Simulation summary

Within HSE, Ti4AuCu in P4/mmm, no. 123 is found to have an average DOS within approximately ±0.2 eV of the Fermi level of 0.311 states/eV per atom.
HfWO4 in Cmmm, no. 65 was studied in GGA-PBEsol, where its average DOS within approximately ±0.2 eV of the Fermi level equals 0.732 states/eV per atom, its modulus of rigidity (Hill average) equals 74.47 GPa, its Hill Young's modulus EH equals 203.1 GPa, its VRH Poisson's ratio equals 0.364, its longitudinal wave velocity of the polycrystalline aggregate equals 5.910 km s⁻¹ and its vt (polycrystal) equals 2.735 km s⁻¹.
stannite CZGS was studied in PET-OMAD-S (machine-learned potential), where its formation enthalpy equals -0.5 eV per atom.
BeO in P42/mnm was studied in HSE06+BSE, where its lowest direct exciton binding energy equals 0.737 eV and its BSE refractive index at 589 nm equals 1.754. As measured, BeO (bromellite (wurtzite type), P63mc) has a refractive index of 1.719 (at 589 nm). As measured, BeO (wurtzite, P63mc) has an exciton binding energy of 175 meV.
Within WC, β-KrF2 in P42/mnm is found to have a calculated band gap Eg of 2.8 eV.
CsMgAuTe2 in Cmme, no. 67 was studied in PET-OMat-S (machine-learned potential) (remark: without LO-TO splitting), where its highest phonon wavenumber at q = 0 (without LO–TO splitting) equals 269 cm^-1.
Within SG4, elemental silicon in Ia-3, no. 206 (uniaxial [001] strain of -1.5%) (remark: doubtful: differences from other cells or methods may come from unequal k-meshes, smearings or other settings; without LO-TO splitting) is found to have a highest phonon wavenumber at q = 0 (without LO–TO splitting) of 484 cm^-1. In experiments on unstrained Si (Fd-3m), the highest zone-centre phonon is 520 cm⁻¹ (Raman scattering).
C11b FeAl2 was studied in r²SCAN, where its calculated direct gap Eg,dir equals 0.710 eV.
chalcopyrite cadmium silicon diarsenide in I-42d, no. 122 (under biaxial strain of +2% in the (100) plane, other dimensions fixed) was studied in HISS, where its lowest zone-centre optic mode frequency (negative when imaginary) equals 61.23 cm^-1.
rock-salt calcia was studied in optB86b-vdW, where its volume per atom equals 14 Å³/atom. Experiment gives it a volume of 13.94 Å³/atom (298 K, diffraction).
Within HSE, MgSnSi2Sb4 in I-4, no. 82 (remark: doubtful: it includes the strain energy of another functional's geometry) is found to have a formation enthalpy of 0.1 eV per atom.
Within PET-OMat-S (machine-learned potential), RbNaZn2Sb2 in P-3m1, no. 164 is found to have a K0 of 24 GPa.
Cs4AuI2Cl in P2/m, no. 10 was studied in HSE, where its calculated band gap Eg equals 4.0 eV.
Within r²SCAN, Na2Li4PSb in Pmm2 is found to have a lowest zone-centre optic mode frequency (negative when imaginary) of 80.72 cm^-1.
HgRhNiIn in F-43m, no. 216 was studied in r²SCAN, where its average DOS within approximately ±0.2 eV of the Fermi level equals 0.611 states/eV per atom and its average Fermi velocity equals 4.678 10⁵ m/s.
β-mercuric sulfide in F-43m, no. 216 (under biaxial strain of +2% in the (001) plane) was studied in WC, where its ΔE vs. the undeformed cell equals 2.726 meV atom⁻¹ and its direction-averaged in-plane stress σip (positive for tension) equals 0.879 GPa.
WMoGe4 in C2/m was studied in LDA (remark: doubtful: it includes the strain energy of another functional's geometry), where its formation enthalpy equals -0.1 eV per atom.
WPt2Ni in I-4m2, no. 119 (using the TaPt2Ni cell parameters) was studied in LDA, where its average DOS within approximately ±0.2 eV of the Fermi level equals 0.685 states/eV per atom, its average Fermi velocity equals 3.878 10⁵ m/s and its maximum spin magnetic moment on a single atom equals 0.000 Bohr magnetons.
Ga4Se3STe2 in Cm, no. 8 was studied in WC (remark: doubtful), where its CBM effective mass equals 0.36 m0.
ordered Ba0.8Ca0.2Te in R-3m, no. 166 was studied in GGA-PBEsol, where its hole eff. mass (directional harmonic avg.) equals 0.417 m0, its modulus of rigidity (Hill average) equals 18.56 GPa, its Hill Young's modulus EH equals 47.00 GPa, its stiffness matrix element C11 equals 56.03 GPa and its stiffness matrix element C12 equals 18.30 GPa.
PdCo3GeSi3 in R3, no. 146 was studied in PET-OMat-S (machine-learned potential) (remark: without LO-TO splitting), where its highest phonon wavenumber at q = 0 (without LO–TO splitting) equals 381 cm^-1.
RuCu5 in R32, no. 155 was studied in r²SCAN, where its volume per atom equals 12 Å³/atom.
Within GGA-PBEsol, Lu3AsS2 in P-3m1 is found to have a K0 of 101 GPa.
RbK3Na4S4 in I4mm, no. 107 was studied in GGA-PBEsol, where its static k value equals 9.